Computed values

When Sc4Ti2Zn7 (space group R3m) is calculated with r2SCAN meta-GGA (remark: doubtful), the volume per atom is 17.2 A^3/atom.
As measured, ZrSe2 (P-3m1) has a smallest direct gap of 1.61 eV. We ran HSE12 on ZrSe2 (space group P63mc) and found that its theoretical Eg^dir is 2.119 eV and its mh* (harmonic average over directions) is 0.289 m0.